Simulation summary

formula & space group & case & lab value & functional & remark & calculated smallest direct gap [eV] \\
\hline
wurtzite AlSb & P63mc & - & AlSb (F-43m): smallest direct gap 2.2 eV & HSE06@PBE & - & 1.603 \\
AlVO4 & P63mc & on the lattice of AlPO4 & - & DFT-r2SCAN & - & 4.325 \\
GeSi2N4 & P21/m & at 5 GPa & - & HSE06@PBE & - & 5.612 \\
YTaO4 & P-4m2 & - & YTaO4 (C2/c): band gap 5.0 eV (transmittance) & HSE06@PBE & - & 4.682 \\
GeSiO4 & Cmmm & same cell size and shape as TiSiO4 & - & r²SCANh & - & 3.836 \\
cubic SrF2 & Fm-3m & +0.5% biaxial strain in the (110) plane & - & HSEsol & - & 9.042 \\
rutile SnO2 & P4_2/mnm & ε_[001] = +1.6%, uniaxial & unstrained SnO2 (rutile, P42/mnm): band gap 3.5 eV & DFT-HSE06 & - & 2.716 \\
BiSb5S9 & - & sheet & - & PBE0@PBE & - & 1.914 \\
Cd3ZnO4 & C2/m & - & Cd3ZnO4 (alloy, Fm-3m): optical gap 2.8 eV & DFT-HSE06 & - & 1.017 \\
WMoTe4 & P-6m2 & ε_biax = +0.8% in the (0001) plane & - & HSE06@PBE & - & 1.371 \\
double perovskite Ba2YBiO6 & - & - & - & HSE06@PBE & - & 3.978 \\
Pb2SnTiO6 & Fm-3m & biaxially strained by -2.25% in the (001) plane, cell otherwise fixed & - & PBEsol+U & - & 2.534 \\
Ga3Al3As5Sb & Cm & +1% biaxial strain in the (001) plane & - & DFT-PBE & - & 0.350 \\
monoclinic In2Ge2O7 & - & - & band gap 4.43 eV & DFT (LDA) & - & 1.838 \\
GeSi7 & P-43m & - & - & GW (G0W0@PBE) & - & 0.845 \\
LiHS & Pmc21 & - & - & MS2 & - & 4.158 \\
KNaF2 & R-3m & +6.75% [11-20]/[0001] shear strain & - & HSE06@PBE & - & 8.318 \\
orthorhombic Ca2Si & - & ε_[010] = -2%, uniaxial & unstrained Ca2Si (Pnma): band gap 0.9 eV (298 K, from conductivity slope or optical absorption edge, not stated which) & LDA (VWN) & - & 0.254 \\
TiAsCl & P3m1 & -1% biaxial strain in the (0001) plane & - & PBE+D3(BJ) & - & 0.741 \\
LiSbO2 & P4mm & ε_[110] = +0.8%, uniaxial & - & HSE06@PBE & doubtful: the step to a band edge, which was taken from another method's bands, may not hold here & 2.033 \\
K2NaGaAs2 & Ibam & -1% biaxial strain in the (001) plane & - & PBE0@PBE & - & 2.344 \\
In2SeS & P-6m2 & - & - & PBEsol+D3(BJ) & - & 0.404 \\
NaLi2F3 & Immm & under 6 GPa & - & HSE06@PBE & - & 10.42 \\
LiGaS2 & Pmmm & - & LiGaS2 (Pna21): band gap 4.15 eV & DFT-PBE & doubtful: the gap is so narrow that the bands may be crossed or inverted & 0.345 \\